compound & symmetry & system & functional & remark & result & expt. \\
\hline
hcp Cd & - & (0001) surface, 10.6 Å slab & RPBE & doubtful & density of states within about 0.2 eV of the Fermi level 0.322 states/eV per atom & - \\
wurtzite InSb & P63mc & (11-20) surface, 4.7 Å film & MACE-MPA-0+D3(BJ) (machine-learned potential) & - & surface energy 0.5 J/m² & - \\
beta-HGaO2 & Pmn21 & Ge substituting for Ga, 1 in 8 & LDA & doubtful: it includes the strain energy of another functional's geometry & substitution energy 2.8 eV & - \\
ordered Ge$_{0.75}$Sn$_{0.25}$ & P-3m1 & (10-10) surface, 14.4 Å film with H-terminated surfaces & r2SCAN & - & electron affinity 4.0 eV & - \\
ScGaO3 & Pnma & (001) surface, 7.5 Å film & r2SCAN & - & surface energy 1.7 J/m² & - \\
ordered AlAs$_{0.5}$P$_{0.5}$ & P-4m2 & - & GW (G0W0 from PBE) & - & calculated band gap 1.8 eV & - \\
In2O3 & Pbcn & - & PBEsol & - & lattice constant a 7.977 Å; lattice constant b 5.528 Å; lattice constant c 5.615 Å & a = 7.929, b = 5.482, c = 5.59 Å (powder, on the paper's own axes) \\
alpha-CsCl & Pm-3m & (110) surface, 8.4 Å film & HSE06 & - & calculated band gap 5.3 eV & bulk CsCl (Pm-3m): band gap = 8.1 eV \\
NbVO$_{4}$ & I4$_{1}$md & (110) surface, 9.4 Å slab & PBEsol & - & work function 5.3 eV & - \\
OsRuB4 & Pmm2 & (110) surface, 7.3 Å film & vdW-DF & doubtful: it includes the strain energy of another functional's geometry & surface energy 2.0 J/m² & - \\
ScTaO4 & I-4m2 & (100) surface, 5.9 Å film & r2SCAN & - & mean distance to the nearest neighbour 1.935 Å; distance between the film's outermost nuclei 4.998 Å; shortest distance between two atoms 1.836 Å & - \\
CeFeCoGe$_{2}$ & I-4m2 & (100) surface, 8.0 Å slab & PBE & doubtful & work function 3.8 eV & - \\
InGaN2 & Pmc21 & (010) surface, 17.7 Å film & HSE06@PBE & - & calculated smallest direct gap 1.293 eV & In0.5Ga0.5N (alloy, wurtzite, P63mc): band gap = 1.75 eV (film, 295 K, optical absorption) \\
CuSn3O4 & I4mm & sheet, 2 layers & LDA & - & magnetic moment 0.0 μB per atom & - \\
marcasite-type CuSe$_{2}$ & - & (100) surface, 12.4 Å slab & PBEsol & - & density of states within about 0.2 eV of the Fermi level 0.479 states/eV per atom & - \\
cubic Mg$_{2}$Sn & - & - & PBEsol & - & formation energy -0.2 eV per atom & formation enthalpy = -80.5 kJ/mol, or -0.278 eV/atom (CaF2 type (C1), 298 K) \\